First-principles data

## hafnium niobium boride (HfNbB4) (space group P6/mmm, hexagonal)
r2SCAN results
intrinsic resistivity at 300 K: 6.8 uOhm cm

## Sc3O4 (space group Cmcm)
r2SCAN results
intrinsic resistivity at 300 K: 57.8 uOhm cm

## neodymium cobalt carbide (NdCoC2) (space group Amm2, orthorhombic)
r2SCAN results
intrinsic resistivity at 300 K: 63.7 uOhm cm

## SmNiB3C (space group I-42m)
r2SCAN results
intrinsic resistivity at 300 K: 59.2 uOhm cm

## scandium niobium boride (ScNbB4) (space group P6/mmm, hexagonal)
r2SCAN results
intrinsic resistivity at 300 K: 8.1 uOhm cm

## titanium silver carbide (Ti4Ag9C3) (space group R-3m, rhombohedral)
r2SCAN results
intrinsic resistivity at 300 K: 9.0 uOhm cm

## La4NdRu4As2P2O6 (space group I4/mmm)
PBEsol results
intrinsic resistivity at 300 K: 31.8 uOhm cm

## Sc3B3N (space group P-3m1, trigonal)
PBEsol results
intrinsic resistivity at 300 K: 15.9 uOhm cm

## Ti3Ag7C2 (space group P-3m1)
r2SCAN results
intrinsic resistivity at 300 K: 9.1 uOhm cm

## intermetallic GaSn7 (space group P-43m, cubic)
r2SCAN results
intrinsic resistivity at 300 K: 28.0 uOhm cm

## intermetallic DyZnGa (space group P63mc, hexagonal)
PBEsol results
intrinsic resistivity at 300 K: 18.6 uOhm cm

## sodium barium oxide (Na2BaO) (space group P4/nmm, tetragonal)
r2SCAN results
intrinsic resistivity at 300 K: 8.6 uOhm cm

## YB2C2 (space group P4/mbm, tetragonal)
PBEsol results
intrinsic resistivity at 300 K: 14.7 uOhm cm

## Ti6CsGe6Te6 (space group Fmmm, orthorhombic)
r2SCAN results
intrinsic resistivity at 300 K: 25.6 uOhm cm

## TbAlB4 (space group Cmmm)
r2SCAN results
intrinsic resistivity at 300 K: 11.2 uOhm cm

## Tc9Ni (space group Amm2)
r2SCAN results
intrinsic resistivity at 300 K: 53.5 uOhm cm

## zirconium niobium carbide (ZrNb2C3) (space group P-3m1, trigonal)
r2SCAN results
intrinsic resistivity at 300 K: 43.3 uOhm cm

## hafnium oxide (Hf3O) (space group P-31m, trigonal)
r2SCAN results
intrinsic resistivity at 300 K: 52.5 uOhm cm

## intermetallic Hf3RuOs2 (space group P4/mmm, tetragonal)
r2SCAN results
intrinsic resistivity at 300 K: 4.9 uOhm cm

## NaCl-type dysprosium monobismuthide
r2SCAN results
intrinsic resistivity at 300 K: 24.5 uOhm cm
measured: resistivity 40.2 μΩ cm (single crystal, 300 K, four-probe ac)

## rhenium osmium boride (ReOs3B4) (space group P-6m2, hexagonal)
r2SCAN results
intrinsic resistivity at 300 K: 10.1 uOhm cm

## V6ON5 (space group P-62m, hexagonal)
r2SCAN results
intrinsic resistivity at 300 K: 11.7 uOhm cm

## intermetallic DyGa3 (space group R-3m, rhombohedral)
r2SCAN results
intrinsic resistivity at 300 K: 32.2 uOhm cm

## titanium beryllium boride (Ti3BeB5) (space group R32, rhombohedral)
PBEsol results
intrinsic resistivity at 300 K: 6.5 uOhm cm